First-principles data

When CaBa2B6O12 (R-3) is measured, the volume is 12.48 Å³/atom (diffraction). When CaBa₂B₆O₁₂ (space group R3̄, no. 148) is calculated with mBEEF, the volume is 12.9 Å³/atom. In the lab, unstrained HgCl2 (Pnma) shows a volume of 27.37 Å³/atom (diffraction). When HgCl2 (space group Pnma) (+3% biaxial strain in the (100) plane) is calculated with r²SCAN+D3(BJ), the volume is 27.9 Å³/atom. We ran MACE-MPA-0 (machine-learned potential) on RuCa₂AsO₆ (space group C2/m, no. 12) (remark: without LO-TO splitting) and found that its highest phonon wavenumber at q = 0 (without LO–TO splitting) is 508 1/cm. When Sc5RhAu4 (space group P4/mmm) is calculated with vdW-DF-C09 (remark: doubtful: it includes the strain energy of another functional's geometry), the ΔHf is -0.85 eV per atom. When NbS₂H (space group R3m, no. 160) is calculated with rVV10, the hole effective mass (harmonic mean over directions) is 1.086 m_0. We ran DFT (PBEsol) on the Y-Ir-In-Ga compound YIrInGa₄ (space group P4/mmm, no. 123) and found that its volume is 18.6 Å³/atom. We ran HSE06 hybrid DFT on La3Zr3Pd8 (space group R3) and found that its density of states within about 0.4 eV of the Fermi energy is 0.517 states/eV per atom. When Nb4V4Ru4Al3Ga (space group P-43m) (on the lattice of Nb4Mn4Ru4Al3Ga) is calculated with optB88-vdW, the density of states within about 0.4 eV of the Fermi energy is 0.576 states/eV per atom, the degree of spin polarisation around EF is 3.50 % and the highest spin moment of any atom is 2.028 μB. When the barium niobium sulfide BaNbS₃ (space group Pm3̄m, no. 221) is calculated with HSE06 hybrid DFT, the calculated band gap Eg is 0.00 eV. We ran r2SCAN meta-GGA on the yttrium niobium oxide Y₃NbO₇ (space group Pnma, no. 62) (remark: without LO-TO splitting) and found that its highest phonon wavenumber at q = 0 (without LO–TO splitting) is 900 1/cm. When beta-Cr2N (space group P-31m) (+1% uniaxial strain along [1-100]) is calculated with LAK, the density of states within about 0.2 eV of the Fermi energy is 0.967 states/eV per atom. We ran AM05 on the platinum nickel palladium silicide Pt₅NiPdSi₂ (space group I4̄m2, no. 119) and found that its density of states within about 0.2 eV of the Fermi energy is 0.679 states/eV per atom. We ran LAK on the Sr-Cu compound SrCu (space group I4/mmm, no. 139) (remark: doubtful: it includes the strain energy of another functional's geometry) and found that its ΔHf is 0.03 eV per atom. We ran r2SCAN meta-GGA on Sc4RhAu2Ga (space group R-3m) and found that its ΔHf is -0.86 eV per atom. When Ag12In3Sn (space group P4/mmm) is calculated with DFT (PBEsol), the volume is 17.9 Å³/atom. We ran DFT (PBEsol) on InHgAsSe (space group R3m, no. 160) (+3.38% [11̄00]/[112̄0] shear strain) and found that its average nearest-neighbour interatomic distance is 2.601 Å, its shortest Se–neighbor distance in the first coordination shell is 2.632 Å and its maximum distance from Se to its first-shell neighbors is 2.711 Å. When the Co-Ni compound CoNi₅ (space group Cmmm, no. 65) is calculated with EAM (force field), the Hill-averaged shear modulus GH is 81.68 GPa, the Hill Young's modulus EH is 212.8 GPa, the νH is 0.303, the aggregate compressional wave velocity VP is 5.691 km s⁻¹, the polycrystalline shear wave velocity is 3.027 km s⁻¹ and the θD from elastic constants is 453.6 K. When C₁₀H₁₆N₂O₂ (space group P1̄, no. 2) is calculated with evGW@r²SCAN, the calculated lowest direct band-gap energy E_dir is 6.168 eV. We ran HSE06 hybrid DFT on Ba2BiTaO6 (space group C2/m) (+0.75% uniaxial strain along [001]) and found that its length of lattice vector a is 10.45 Å, its lattice parameter b is 6.016 Å, its c-axis length is 6.138 Å, its density ρ is 8.040 g cm⁻³, its average nearest-neighbour interatomic distance is 2.170 Å and its shortest Ta–neighbor distance in the first coordination shell is 1.993 Å. When SnPbO3 (phase not stated) at ambient pressure is measured, the density is 8.1 g/cm³. When SnPbO3 (Fd-3m) at ambient pressure is measured, a = 10.719 Å (diffraction). When defect pyrochlore SnPbO₃ (at 2 GPa) is calculated with r2SCAN meta-GGA, the length of lattice vector a is 10.57 Å, the density ρ is 8.407 g cm⁻³, the average nearest-neighbour interatomic distance is 2.160 Å, the shortest O–neighbor distance in the first coordination shell is 2.053 Å, the maximum distance from O to its first-shell neighbors is 2.053 Å and the ΔV/V0 is -1.393 %. We ran DFT (PBEsol) on In₂ScSiS₂ (space group C2/c, no. 15) (at 1 GPa) and found that its volume is 21.0 Å³/atom. When the lithium bismuth oxide Li₇BiO₆ (space group R3, no. 146) (using the Li₇NbO₆ cell parameters) is calculated with rVV10 (remark: doubtful), the hole effective mass (harmonic mean over directions) is 3.258 m_0. We ran r2SCAN meta-GGA on WLiNa₂O₃Br₃ (space group R3, no. 146) and found that its density ρ is 4.522 g cm⁻³, its average nearest-neighbour interatomic distance is 2.188 Å, its length of lattice vector a is 6.424 Å, its c-axis length is 16.16 Å and its average distance from the Br site to its 7 nearest neighbors is 3.066 Å. When Mn2Ag3Al (space group P4mm) is calculated with r2SCAN meta-GGA, the calculated band gap Eg is 0.00 eV.